BaSrHf2O6 [P4/mmm], +2% biaxial strain in the (100) plane, other dimensions held by PBEsol → strain-induced change in total energy 13.83 meV per atom, mean biaxial stress (tension positive) 7.791 GPa
monoclinic Au6AgRbS4 [Cm, #8], -2% uniaxial deformation along [010] by PET-OMat-S (machine-learned potential) → strain-induced change in total energy 5.435 meV per atom, σ (uniaxial, tension positive) -3.145 GPa
hexagonal AlP [P6_3mc, #186], lattice parameters set to AlAs values by HSE06 → computed direct band gap 2.936 eV; vs experiment: unstrained AlP (zincblende, F-43m): smallest direct gap = 3.62 eV (300 K, excitonic gap, photoluminescence)
hexagonal CrSi2 by r2SCAN → volume per atom 11.6 Å³/atom; vs experiment: volume = 12.02 Å³/atom (diffraction)
trigonal ScTaBe2Si2 [P-3m1, #164], pressurized to 4 GPa by AM05 → volume per atom 13.0 Å³/atom
orthorhombic V2SiGe [Pmmm, #47] by PW91 → volume per atom 13.9 Å³/atom
fluorite-type NbH2 [Fm-3m] by WC → volume per atom 7.7 Å³/atom; vs experiment: volume = 7.92 Å³/atom (diffraction)
ZrTi3O8 [P-4m2] by PBEsol → computed E_gap 2.05 eV
TaV2MoO6 [R3], +0.5% uniaxial strain along [0001] by CHGNet 0.3.0 (machine-learned potential) (remark: doubtful: it relaxed to a cell whose proportions differ from the given one's by over 8%) → volume per atom 12.1 Å³/atom
tetragonal BiBaO2Br [I4mm, #107], +1% uniaxial deformation along [110] by HSE06@PBE → computed E_gap 2.87 eV
rhombohedral GaAs [R-3m, #166], lattice parameters set to GaP values by PBE → Hill-averaged shear modulus G_H 36.92 GPa, E_VRH 98.71 GPa, second-order elastic constant C11 157.2 GPa, second-order elastic constant C12 73.62 GPa, second-order elastic constant C13 64.51 GPa; vs experiment: unstrained GaAs (F-43m): Young's modulus = 123 GPa; unstrained GaAs (phase not stated): shear modulus = 46.6 GPa (isotropic average)
VOBr, sheet, +2% biaxial strain in its plane by revPBE → total magnetic moment per atom 0.67 μ_B/atom
monoclinic Zn2MgO3 [Cm, #8], Cm ordering, 39% unlike pairs by HSE06@PBE → computed E_gap 3.42 eV; vs experiment: Zn2MgO3 (alloy, P63mc): band gap = 3.99 eV (film, optical transmission)
tetragonal Pb3SnO4 [I4mm, #107], +2.4% biaxial (001) strain at constant perpendicular cell length by GW (G0W0 from PBE) → computed direct band gap 2.217 eV
cubic Zn2Si [Fd-3m, #227] by PET-MAD-S 1.6 (machine-learned potential) (remark: without LO-TO splitting) → highest optical phonon frequency at Γ 311 cm⁻¹
Mg5ZnO6 [C2/m] by SevenNet-0 (machine-learned potential) → volume per atom 9.7 Å³/atom
CdSnTe2, atomically thin sheet by vdW-DF-cx → effective mass of electrons 0.31 m_e
monoclinic InBNSb [Cm, #8], pressurized to 0.5 GPa by PBE+D3(BJ) → volume per atom 17.9 Å³/atom
thiospinel Ni2CoS4, pressurized to 8 GPa by r2SCAN → density of states N(E) averaged over approximately E_F ± 0.4 eV 0.425 states/eV per atom
Sn2CO2, atomically thin sheet by r2SCAN → valence band maximum below the vacuum level 7.34 eV
trigonal ZnMgSSe [P3m1, #156], -1.2% equibiaxial strain in (0001) by MACE-MPA-0 (machine-learned potential) → strain-induced change in total energy 2.261 meV per atom, mean biaxial stress (tension positive) -1.294 GPa
NiV2S4 [C2/m] by PBE → minimum first-shell coordination distance d_min of V 2.301 angstrom, longest V–X distance (X = first-shell neighbor) 2.860 angstrom
trigonal ZrSiC2 [P3m1, #156] by PBE0@PBE → computed direct band gap 2.202 eV
Ti3Mn3InBi [Amm2] by PBEsol (remark: doubtful) → mass density 8.211 g/cm³, ⟨d_NN⟩ 2.504 angstrom, unit-cell parameter a 4.471 angstrom, lattice parameter b 6.257 angstrom, length of lattice vector c 9.140 angstrom, average of the 12 shortest interatomic distances from the Bi site 2.908 angstrom